First-principles data

Calculations on SrPb2As2 (P-3m1) with r2SCAN+rVV10 yield a formation enthalpy of -0.67 eV per atom.
With r2SCAN+rVV10, we obtain for CsPbPSe₄ (Pnma) a formation enthalpy of -0.70 eV per atom.
With DFT (PBEsol), we obtain for BaOs₂B₂ (I4/mmm) a formation enthalpy of -0.14 eV per atom.
With DFT (r2SCAN), we obtain for SrSnF₄ (P4/nmm) a formation enthalpy of -3.31 eV per atom.
With HSE06+D3, we obtain for ZnSb₂Po₂I₄ (P3m1) a formation enthalpy of -0.30 eV per atom.
Calculations on TiNiP (Pnma) with DFT (PBEsol) yield a formation enthalpy of -1.18 eV per atom.
Calculations on WTe₂ (P6̄m2) with optB86b-vdW yield a formation enthalpy of -0.02 eV per atom. As measured, WTe2 (Pmn21) has a formation enthalpy of -38 kJ/mol (single crystal, 298.15 K, fluorine combustion calorimetry).
With r2SCAN+rVV10, we obtain for La4Zn3As8 (P-42m) a formation enthalpy of -1.07 eV per atom.
Calculations on CaSi₂ (I4₁/amd) with r2SCAN+rVV10 yield a formation enthalpy of -0.43 eV per atom. As measured, CaSi2 (6-layer polytype, R-3m) has a formation enthalpy of -113.4 kJ/mol (powder, 298 K, Knudsen effusion mass spectrometry and microbalance).
Calculations on SnSiO₄ (Cmmm) with hybrid DFT (HSE06) yield a formation enthalpy of -2.08 eV per atom.
Calculations on MgHg₂ZnS₄ (Pmn2₁) with DFT (r2SCAN) yield a formation enthalpy of -0.75 eV per atom.
With DFT (r2SCAN), we obtain for LaRh₄Al₆ (P6̄m2) a formation enthalpy of -0.85 eV per atom.